First-principles data

[PET-OMAD-S (machine-learned potential)] chalcopyrite silver indium ditelluride (remark: without LO-TO splitting): highest optical phonon frequency at Γ = 166 1/cm; vs lab value: highest zone-centre phonon 168 cm⁻¹ (far-infrared reflectivity)